First-principles data

- Mn3OPt (space group P-4m2), uniaxially strained by +1.6% along [110], zero transverse strain: PBEsol computed electronic band gap 0.0 eV
- CdI2-type MgI2 (space group P-3m1): GW (G0W0 from PBE) computed electronic band gap 5.2 eV
- K6Te4Zn (space group P63mc), biaxially strained by +2% in the (0001) plane: PBEsol computed electronic band gap 1.5 eV
- Si2N2O (space group Cmc21), -2.4% biaxial strain in the (001) plane: HSE06 computed electronic band gap 6.9 eV
- HgO4Sn2Zn (space group Imm2), under 3 GPa: HSE06@PBE (remark: doubtful) computed electronic band gap 0.2 eV
- ordered In0.5Al1.5O3 (space group R32), biaxially strained by -2% in the (0001) plane: PBEsol computed electronic band gap 3.9 eV
- ordered Ge0.375Si0.625 (space group Pm), uniaxially strained by -0.8% along [100]: HSEsol computed electronic band gap 0.7 eV
- titanium dioxide (TiO2) (space group Pnma), under +2.25% shear between [100] and [001]: HSE06 computed electronic band gap 4.7 eV [measured: unstrained TiO2 (anatase, I41/amd): band gap 3.25 eV]
- zircon-type scandium phosphate, uniaxially strained by -1.5% along [110]: HSE06 computed electronic band gap 6.8 eV [measured: unstrained ScPO4 (I41/amd): optical gap 7.5 eV (powder, exciton peak in VUV luminescence excitation spectrum)]
- h-boron nitride, uniaxially strained by +1% along [11-20]: GW (G0W0 from PBE) computed electronic band gap 5.0 eV [measured: unstrained BN (hexagonal, P63/mmc): band gap 6.4 eV (approximate)]
- Al6Ta5Ti (space group P2/m), under 12 GPa: r2SCAN+rVV10 computed electronic band gap 0.0 eV
- HfO6Si2 (space group C222): PBEsol computed electronic band gap 5.1 eV
- WMo2S6 (space group Cm), -0.75% uniaxial strain along [010]: LAK computed electronic band gap 1.0 eV
- Pb2SSe, sheet: HSE06 computed electronic band gap 2.0 eV
- LiMgN (space group Pnma), -3% biaxial strain in the (100) plane: PBE0@PBE computed electronic band gap 4.0 eV [measured: unstrained LiMgN (alloy, Fm-3m): band gap 3.3 eV]
- Ga2B2N3As (space group Pmm2), at 2 GPa: HSE06@PBE computed electronic band gap 1.4 eV
- Sb4Ga3P5As2 (space group R3m): PBEsol computed electronic band gap 0.0 eV
- As2GaIn2P (space group Cm), uniaxially strained by -0.5% along [001]: PBEsol (remark: doubtful: the gap is so narrow that the bands may be crossed or inverted) computed electronic band gap 0.1 eV
- O4PbSi (space group I-4m2): PBE0@PBE computed electronic band gap 2.2 eV
- LiMg (space group P4/mmm): LDA computed electronic band gap 0.0 eV
- ordered Cd0.75Zn0.25S (space group P-43m), under 1.5 GPa: PBEsol0 computed electronic band gap 2.9 eV
- orthorhombic chromium vanadate, uniaxially strained by -1.5% along [001], zero transverse strain: HSE06 computed electronic band gap 3.1 eV [measured: CrVO4 (Cmcm): optical gap 2.62 eV (from a Tauc plot for direct transitions, at room temperature, by optical absorption, on a pressed polycrystalline pellet)]
- Cd3S3Se2Zn2 (space group R3m), uniaxially strained by -3% along [1-100]: mBJ computed electronic band gap 2.5 eV
- TiSSe, sheet: HSEsol computed electronic band gap 1.2 eV